DFT results

At the HISS level, Sr substituting for K in CoK2S2 [Ibam] (1/12 substitution) (remark: not the ground state) shows a computed widest gap near the Fermi level of 2.329 eV, a computed gap between filled and empty levels of 2.329 eV, a net spin moment of the cell of 17 μB and a largest spin moment on one atom of 2.631 μB.
At the DFT (LDA) level, a neutral O vacancy (site 3 of 3) in GeAl2O4 [Ama2] (42-atom cell) shows a computed widest gap near the Fermi level of 2.837 eV and a computed gap between filled and empty levels of 2.837 eV.
At the hybrid DFT (HSE06) level, a neutral H interstitial in AlTi2BaO6 [Cm] (30 atoms per supercell) shows a computed widest gap near the Fermi level of 1.444 eV and a net spin moment of the cell of 2 μB.
At the HISS level, VNbO5 [Pmn21] shows a computed widest gap near the Fermi level of 4.227 eV, a computed gap between filled and empty levels of 4.227 eV, a shear modulus (Hill average) of 52.09 GPa, a Young's modulus (Hill average) of 137.5 GPa and a Poisson's ratio (Hill average) of 0.320.
According to hybrid DFT (HSE06), Sb substituting for W in WCaO4 [C2/c] (1/4 substitution) has a computed widest gap near the Fermi level of 4.705 eV, a computed gap between filled and empty levels of 0.097 eV, a net spin moment of the cell of 1 μB and a largest spin moment on one atom of 0.294 μB.
At the hybrid DFT (HSE06) level, Ag2SrSeTe [P3m1] shows a computed widest gap near the Fermi level of 1.214 eV and a computed gap between filled and empty levels of 1.214 eV.
At the DD-r2SCANH level, Fe substituting for Ag in wurtz-stannite CdAg2GeS4 (1/8 substitution) (remark: doubtful: the moment doesn't fit the electron count, so bands are partly filled on this k-mesh) shows a computed widest gap near the Fermi level of 0.638 eV, a computed gap between filled and empty levels of 0.000 eV, a net spin moment of the cell of 3.25 μB and a largest spin moment on one atom of 3.027 μB. When undoped CdAg2GeS4 (orthorhombic) is measured, the band gap is 2.32 eV.
At the DFT (PBEsol) level, a neutral vacant Zn site (site 4 of 4) in Zn4Cd2S5Se [Cm] (36 atoms per supercell) shows a computed widest gap near the Fermi level of 1.029 eV and a computed gap between filled and empty levels of 0.000 eV.
According to DD-RSH-CAM, neutral interstitial Ra in SrRaBr4 [R-3m] (24 atoms per supercell) has a computed widest gap near the Fermi level of 5.139 eV, a computed gap between filled and empty levels of 1.051 eV, a net spin moment of the cell of 2 μB and a largest spin moment on one atom of 0.261 μB.
According to r2SCAN+D3(BJ), Cs substituting for Ba in rhombohedral double perovskite TaBiBa2O6 (1/8 substitution) has a computed widest gap near the Fermi level of 3.109 eV and a computed gap between filled and empty levels of 0.000 eV. In experiments on TaBiBa2O6 (R-3), the band gap is 3.2 eV (film, 40 nm, optical absorption).
According to hybrid DFT (HSE06), a neutral F interstitial in GdSF [P4/nmm] (24-atom cell) (remark: doubtful: the result may owe much to the strain of another method's geometry) has a computed widest gap near the Fermi level of 2.630 eV and a computed gap between filled and empty levels of 0.000 eV. Measurements on undoped GdSF (P4/nmm) find a band gap of 2.53 eV (optical absorption edge).
At the hybrid DFT (HSE06) level, Pb substituting for Al in Al2SrP2 [P63/mmc] (1/12 substitution) (remark: doubtful) shows a computed widest gap near the Fermi level of 0.449 eV, a net spin moment of the cell of 0.500 μB and a largest spin moment on one atom of 0.022 μB.
At the HSEsol level, a sheet of Pt2SSe3 shows a computed widest gap near the Fermi level of 1.993 eV and a computed gap between filled and empty levels of 1.993 eV.
According to hybrid DFT (HSE06), neutral antisite Al on the N sublattice (site 2 of 4) in AlScY6N8 [R-3m] (48 atoms per supercell) (remark: doubtful: the moment doesn't fit the electron count, so bands are partly filled on this k-mesh) has a computed widest gap near the Fermi level of 0.397 eV, a computed gap between filled and empty levels of 0.000 eV, a net spin moment of the cell of 2.5 μB and a largest spin moment on one atom of 0.773 μB.
According to r2SCAN+D3(BJ), a neutral vacant S site (site 3 of 5) in ordered GaSe0.375S0.625 [P3m1] (48 atoms per supercell) has a computed widest gap near the Fermi level of 0.766 eV and a computed gap between filled and empty levels of 0.766 eV.
At the PBEsol+D3(BJ) level, Zn3Mg3S2Te4 [Cm] shows a computed widest gap near the Fermi level of 1.215 eV and a computed gap between filled and empty levels of 1.215 eV.
According to hybrid DFT (HSE06), a sheet of Co2TeO3Cl2 has a computed widest gap near the Fermi level of 2.991 eV, a computed gap between filled and empty levels of 2.991 eV and a largest spin moment on one atom of 2.684 μB.
At the DD-r2SCANH level, LiAg3I4 [I-42m] shows a computed widest gap near the Fermi level of 3.961 eV and a computed gap between filled and empty levels of 3.961 eV.
According to ωB97X, SrGeN2 [P21/c] has a computed widest gap near the Fermi level of 9.084 eV and a computed gap between filled and empty levels of 9.084 eV.
At the MN12-SX level, neutral antisite Cd on the Hg sublattice in ZnHgCd4Se6 [P3m1] (48 atoms per supercell) shows a computed widest gap near the Fermi level of 1.152 eV and a computed gap between filled and empty levels of 1.152 eV.
At the DFT (PBEsol) level, fergusonite NbYO4 [C2/c] shows a computed widest gap near the Fermi level of 3.546 eV and a computed gap between filled and empty levels of 3.546 eV. When it is measured, the band gap is 4.55 eV (monoclinic fergusonite, powder, UV-vis diffuse reflectance).
At the hybrid DFT (HSE06) level, Cd substituting for Li in Hf2ScLiO6 [R3] (1/4 substitution) shows a computed widest gap near the Fermi level of 5.883 eV and a computed gap between filled and empty levels of 0.000 eV.
According to rVV10, Ge substituting for Ga in GaS [R-3m] (1/14 substitution) has a computed widest gap near the Fermi level of 0.498 eV and a computed gap between filled and empty levels of 0.000 eV. As measured, GaS (3-layer polytype, R-3m) has a band gap of 2.55 eV (film, room-temperature photoluminescence).
At the hybrid DFT (HSE06) level, ordered Cd0.4Zn0.6S [Cm] shows a computed widest gap near the Fermi level of 2.643 eV and a computed gap between filled and empty levels of 2.643 eV.
According to hybrid DFT (HSE06), Ge substituting for O (4-fold site) in perovskite GaYO3 [Pnma] (1/24 substitution) has a computed widest gap near the Fermi level of 2.628 eV and a computed gap between filled and empty levels of 2.628 eV.
At the optB86b-vdW level, Li substituting for Mg in Pd3MgO6 [Cmmm] (1/4 substitution) (remark: doubtful) shows a computed widest gap near the Fermi level of 0.503 eV.
According to SCAN+rVV10, Sb substituting for Si in HgCu2SiS3Te [Cm] (1/4 substitution) has a computed widest gap near the Fermi level of 0.306 eV and a computed gap between filled and empty levels of 0.000 eV.
According to DFT (PBEsol), Li substituting for Hg in ZnHgCd2Te4 [R3m] (1/4 substitution) has a computed widest gap near the Fermi level of 0.516 eV and a computed gap between filled and empty levels of 0.000 eV.
According to hybrid DFT (HSE06), NaN3 [R-3m] has a computed widest gap near the Fermi level of 5.349 eV and a computed gap between filled and empty levels of 5.349 eV.
At the hybrid DFT (HSE06) level, FeK3O2 [P41212] shows a computed widest gap near the Fermi level of 2.690 eV, a computed gap between filled and empty levels of 2.690 eV and a largest spin moment on one atom of 2.704 μB.
At the hybrid DFT (HSE06) level, a neutral vacant Sb site (site 4 of 7) in Al3Ga3InSb7 [P1] (28 atoms per supercell) (remark: doubtful: the run may have ended in a false, metastable or unconverged electronic or spin state) shows a computed widest gap near the Fermi level of 0.229 eV.
At the hybrid DFT (HSE06) level, a neutral vacant Br site (4-fold site) in KBr3 [R-3m] (32 atoms per supercell) (remark: doubtful) shows a computed widest gap near the Fermi level of 1.962 eV.